With DFT-LDA, we obtain for HLi [Fm-3m] an arithmetic mean of the Voigt and Reuss shear moduli of 49.08 GPa, a Young's modulus E in the Hill approximation of 105.2 GPa, a single-crystal elastic constant C11 of 102.0 GPa, a single-crystal elastic constant C12 of 10.54 GPa, a single-crystal elastic constant C44 of 51.46 GPa and a VRH Poisson's ratio of 0.072. As measured, it has a shear modulus of 35.9 GPa (polycrystal, 298 K, 6Li isotope, ultrasound), a Young's modulus of 77.6 GPa (powder, ultrasonic pulse-echo), a C11 of 63.6 GPa (single crystal, ultrasonic sound velocity), a C12 of 15.4 GPa (single crystal, 298 K, 7Li isotope, adiabatic), a C44 of 45.01 GPa (single crystal, 298 K, natural Li isotopes, adiabatic) and a Poisson's ratio of 0.089 (powder, ultrasonic pulse-echo).